{"formula": "BaPdRuO5", "sg": "Cmcm, #63", "xc": "r²SCAN", "magnetization M [μB per atom]": 0.0}
{"formula": "cobalt(II) chloride (CoCl2)", "sg": "Fd-3m, #227", "xc": "r2SCAN+rVV10", "magnetization M [μB per atom]": 0.0}
{"formula": "Ba2NdMoO6", "sg": "P-1, #2", "xc": "r2SCAN+U", "remark": "4f levels left out", "calculated min. direct gap [eV]": 1.03}
{"formula": "CaLuO2Cl", "sg": "P2/m, #10", "xc": "r2SCAN+U", "theoretical density [g/cm3]": 5.60, "decomposition energy (negative if stable) [meV atom⁻¹]": 42}
{"formula": "LaBO3", "sg": "R-3c", "xc": "GGA-PBE", "volume [Å^3/atom]": 14, "experiment": "LaBO3 (Pnma): volume 12.39 Å³/atom (296 K, diffraction)"}
{"formula": "Li2HfAs2", "sg": "P-3m1, #164", "xc": "r²SCAN", "shear modulus G [GPa]": 49, "modulus of elasticity [GPa]": 117}
{"formula": "YSi3N5", "sg": "P21, #4", "xc": "GGA-PBE", "theoretical density [g/cm3]": 3.69, "decomposition energy (negative if stable) [meV atom⁻¹]": 185, "crystal binding energy relative to isolated atoms [eV/atom]": 5.97}
{"formula": "K2Ba3Se6", "sg": "Pmm2, #25", "xc": "r2SCAN+rVV10", "calculated energy band gap [eV]": 1.3}
{"formula": "barium orthotitanate (Ba2TiO4)", "sg": "Fddd, #70", "xc": "r²SCAN", "theoretical density [g/cm3]": 4.84, "decomposition energy (negative if stable) [meV atom⁻¹]": 29, "crystal binding energy relative to isolated atoms [eV/atom]": 6.13, "experiment": "Ba2TiO4 (P21/c): density 5.3 g/cm³ (pycnometric)"}
{"formula": "rubidium hexafluorotitanate (Rb2TiF6)", "sg": "P-3m1, #164", "xc": "r2SCAN+U", "volume [Å^3/atom]": 16}
{"formula": "Mg2BeSe3", "sg": "Cmc21, #36", "xc": "r²SCAN", "volume [Å^3/atom]": 23}
{"formula": "Sr2Sc2S5", "sg": "Cmcm, #63", "xc": "HSE", "calculated energy band gap [eV]": 2.2}
{"formula": "FeScRu2O8", "sg": "P2/c", "xc": "r2SCAN+U", "ΔE_f [eV/atom]": -1.9}
{"formula": "HP2O2F3", "sg": "P-1, #2", "xc": "r2SCAN+D3", "ΔE_f [eV/atom]": -2.0}
{"formula": "ordered Cs0.75Rb0.25I", "sg": "Im-3m, #229", "xc": "HSE", "calculated energy band gap [eV]": 4.5}
{"formula": "LaIn(BO3)2", "sg": "R-3c, #167", "xc": "r²SCAN", "ΔE_f [eV/atom]": -2.8}